Calculated properties

r²SCAN+D3(BJ) run on ordered Cd0.8Zn0.2Te [No. 8] finished: calculated maximum bandgap in the neighbourhood of the Fermi energy = 1.287 eV, calculated energy gap between occupied and unoccupied states = 1.287 eV; vs lab value: Cd0.8Zn0.2Te (alloy, F-43m): optical gap 1.57 eV (300 K, transmission cut-on energy, optical transmission)
HSE06 run on InAl3AsSb3 [Pm] finished: calculated maximum bandgap in the neighbourhood of the Fermi energy = 0.841 eV, calculated energy gap between occupied and unoccupied states = 0.841 eV
HISS run on SO3 [P21/c], Sb substituting for S, 1 in 8 (remark: doubtful) finished: calculated maximum bandgap in the neighbourhood of the Fermi energy = 3.541 eV
r²SCAN0 run on InGa5P6 [Pmm2], neutral P vacancy (site 1 of 4), 24-atom cell (remark: doubtful) finished: calculated maximum bandgap in the neighbourhood of the Fermi energy = 0.640 eV, total magnetization of the cell = 0.500 Bohr magnetons, maximum local spin moment = 0.097 Bohr magnetons
HSE06 run on In3AlAsSb3 [No. 38], Si_{Al}, 1-in-4 replacement finished: calculated maximum bandgap in the neighbourhood of the Fermi energy = 0.293 eV, calculated energy gap between occupied and unoccupied states = 0.000 eV
HSE06 run on Cd3ZnSe2Te2 [No. 38], As_{Te}, 1-in-8 replacement finished: calculated maximum bandgap in the neighbourhood of the Fermi energy = 1.122 eV, calculated energy gap between occupied and unoccupied states = 0.000 eV
r2SCAN run on MgZrRhIn [F-43m], neutral Mg-on-Rh antisite, 32-atom cell finished: calculated maximum bandgap in the neighbourhood of the Fermi energy = 0.330 eV, calculated energy gap between occupied and unoccupied states = 0.000 eV
HSE06 run on scandium vanadate (ScVO4) [No. 15], Ir_{V}, 1-in-4 replacement finished: calculated maximum bandgap in the neighbourhood of the Fermi energy = 1.657 eV, calculated energy gap between occupied and unoccupied states = 1.657 eV, total magnetization of the cell = 2 Bohr magnetons, maximum local spin moment = 1.165 Bohr magnetons; vs lab value: undoped ScVO4 (I41/amd): optical gap 3.49 eV (77 K, lowest band of the luminescence excitation spectrum)
HSE06+D3(BJ) run on BiTe2Br4 [No. 2], Sb_{Te} (site 2 of 2), 1-in-8 replacement (remark: doubtful) finished: calculated maximum bandgap in the neighbourhood of the Fermi energy = 0.841 eV
PBEsol run on SnB2TiO6 [No. 148], Ta_{Ti}, 1-in-4 replacement finished: calculated maximum bandgap in the neighbourhood of the Fermi energy = 2.265 eV, calculated energy gap between occupied and unoccupied states = 0.000 eV
DD-r²SCANH run on KSrSb [No. 194], Cs_{K}, 1-in-16 replacement (remark: doubtful: the step to a band edge, which was taken from another method's bands, may not hold here) finished: calculated maximum bandgap in the neighbourhood of the Fermi energy = 1.508 eV, calculated energy gap between occupied and unoccupied states = 1.508 eV
PBEsol run on InAl5As6 [No. 1] finished: calculated maximum bandgap in the neighbourhood of the Fermi energy = 1.353 eV, calculated energy gap between occupied and unoccupied states = 1.353 eV